| Formula | Symmetry | Method | Remark | Result | measured |
|---|---|---|---|---|---|
| tetragonal SrScSb | P4/nmm | GGA-PBEsol | - | density of states within about 0.2 eV of the Fermi level 1.320 states/eV per atom; shear modulus (Hill average) 26.80 GPa; Young's modulus (Hill average) 66.49 GPa; elastic constant C11 79.67 GPa; elastic constant C12 30.31 GPa; elastic constant C13 25.76 GPa | - |
| Hf3TiRh4As4 | P-43m | AM05 | - | volume 17.6 Å³/atom | - |
| monoclinic MgSF | C2/m | GGA-PBEsol | without LO-TO splitting | top optical phonon 514 cm-1 | - |
| rhombohedral YSc2AlN4 | R-3m | DFT-LDA | doubtful: the gap is so narrow that the bands may be crossed or inverted | calculated smallest direct gap 1.151 eV | - |
| orthorhombic NaCN | Pnma | HSE06 hybrid DFT | - | calculated band gap 7.60 eV | - |
| rhombohedral YCuAu4 | R3m | r2SCAN meta-GGA | - | volume 18.2 Å³/atom | - |
| MgZnO2 | I41/amd | evGW@r²SCAN | - | calculated band gap 5.07 eV | MgZnO2 (alloy, P63mc): band gap = 4.5 eV (film) |
| monoclinic Al2GeSi | Cm | GGA-PBEsol | - | density of states within about 0.2 eV of the Fermi level 0.422 states/eV per atom; Drude plasma energy (mean over directions) 8.465 eV; resistivity times mean free path, ρλ (mean over directions) 7.801 10⁻¹⁶ Ω m² | - |